{"compound": "cubic K2SiF6", "system": "at 9 GPa", "method": "DFT-PBEsol", "remark": "without LO-TO splitting", "ω_max(Γ) [1/cm]": 754, "observed": "K2SiF6 (cubic, Fm-3m) at ambient pressure: highest zone-centre phonon 722 cm⁻¹ (powder, infrared and INS)"}
{"compound": "B1 CaTe", "method": "DFT-PBE", "remark": "without LO-TO splitting", "ω_max(Γ) [1/cm]": 151}
{"compound": "Cu2InGaO4", "space_group": "R-3m", "method": "PET-OMat-S+D3(BJ) (machine-learned potential)", "remark": "without LO-TO splitting", "ω_max(Γ) [1/cm]": 711}
{"compound": "NaKTe", "space_group": "P4/nmm", "method": "DFT-PBEsol", "remark": "without LO-TO splitting", "ω_max(Γ) [1/cm]": 185}
{"compound": "delafossite CuScO2", "space_group": "R-3m", "system": "+3% biaxial strain in the (10-10) plane", "method": "DFT-PBEsol", "remark": "without LO-TO splitting", "ω_max(Γ) [1/cm]": 638}
{"compound": "HfTiCN", "space_group": "P3m1", "method": "SevenNet-l3i5 (machine-learned potential)", "remark": "without LO-TO splitting", "ω_max(Γ) [1/cm]": 787}
{"compound": "PbGe", "space_group": "F-43m", "method": "DFT-PBE", "remark": "without LO-TO splitting", "ω_max(Γ) [1/cm]": 170}
{"compound": "PbFCl-type BaFBr", "method": "DFT-PBEsol", "remark": "without LO-TO splitting", "ω_max(Γ) [1/cm]": 262}
{"compound": "6H-SiC", "space_group": "P63mc", "system": "+1.5% uniaxial strain along [0001]", "method": "DFT-PBEsol", "remark": "without LO-TO splitting", "ω_max(Γ) [1/cm]": 913, "observed": "unstrained SiC (3-layer polytype, F-43m): highest zone-centre phonon 795 cm⁻¹ (Raman)"}
{"compound": "Zn3V", "space_group": "Pm-3m", "system": "at 4 GPa", "method": "DFT-PBEsol", "remark": "without LO-TO splitting", "ω_max(Γ) [1/cm]": 292}
{"compound": "Al2ScInN4", "space_group": "I-4", "method": "PET-MAD-S 1.6 (machine-learned potential)", "remark": "without LO-TO splitting", "ω_max(Γ) [1/cm]": 704}
{"compound": "ZnBeS2", "space_group": "P-4m2", "method": "DFT-PBEsol", "remark": "without LO-TO splitting", "ω_max(Γ) [1/cm]": 568}
{"compound": "rock-salt PbSe", "space_group": "Fm-3m", "system": "+4.5% uniaxial strain along [001]", "method": "DFT-PBEsol", "remark": "without LO-TO splitting", "ω_max(Γ) [1/cm]": 55, "observed": "unstrained PbSe (NaCl type, Fm-3m): zone-centre TO phonon 44 cm⁻¹ (77 K)"}
{"compound": "WTiC", "space_group": "I-4m2", "method": "DFT-r2SCAN", "remark": "without LO-TO splitting", "ω_max(Γ) [1/cm]": 798}
{"compound": "L12 Al3Zr", "method": "PET-OMAD-S (machine-learned potential)", "remark": "without LO-TO splitting", "ω_max(Γ) [1/cm]": 313}
{"compound": "α-Sn", "space_group": "Fd-3m", "system": "+1% biaxial strain in the (001) plane, other dimensions held", "method": "PET-OMAD-S (machine-learned potential)", "remark": "without LO-TO splitting", "ω_max(Γ) [1/cm]": 178, "observed": "Sn (alpha (diamond cubic), Fd-3m): highest zone-centre phonon 196.7 cm⁻¹ (film, 300 K, Raman mapping)"}